First-principles data

crystal	space group	case	functional	remark	result	measured
α-LiH2N	I-4	at 6 GPa	PBEsol	-	hole mass (harmonic mean over directions) 3.296 m_e	-
Ga2AlAs3	#156	-	PBE	-	hole mass (harmonic mean over directions) 0.093 m_e	-
Tl2As2SnS6	P-3	+0.5% uniaxial strain along [0001]	PBE	-	hole mass (harmonic mean over directions) 1.446 m_e; energy relative to the unstrained cell 0.013 meV/atom; uniaxial stress, positive in tension 0.092 GPa	-
SnPb3Br8	#187	-	rev-vdW-DF2	-	hole mass (harmonic mean over directions) 1.747 m_e	-
Cd3SSe2	R3	+2% biaxial strain in the (0001) plane	GLLB-SC	-	hole mass (harmonic mean over directions) 0.309 m_e	-
AuCuIn2O4	C2/m	-2.4% uniaxial strain along [100]	vdW-DF	doubtful	hole mass (harmonic mean over directions) 1.244 m_e	-
Zr3SiO8	#47	-	r²SCAN	-	hole mass (harmonic mean over directions) 1.127 m_e	-
BaSrZr2O6	#25	+1.5% biaxial strain in the (001) plane	LAK	doubtful	hole mass (harmonic mean over directions) 1.336 m_e	-
KScF4	#119	-	LDA	-	hole mass (harmonic mean over directions) 3.463 m_e	-
CsKCl2	Cmcm	-	r²SCAN	doubtful	hole mass (harmonic mean over directions) 2.637 m_e	-
2H-WSe2	P63/mmc	-	PBE+D3(BJ)	-	hole mass (harmonic mean over directions) 0.826 m_e; shear modulus (Hill average) 44.90 GPa; Young's modulus (Hill average) 106.9 GPa; elastic constant C11 201.2 GPa; elastic constant C12 37.19 GPa	WSe2 (1H monolayer, P63/mmc): hole mass 0.42 m_e (monolayer, doped, scanning SET compressibility); WSe2 (P63/mmc): Young's modulus 258.6 GPa (monolayer)
InScN2	#8	-	r²SCAN	doubtful	hole mass (harmonic mean over directions) 2.052 m_e	-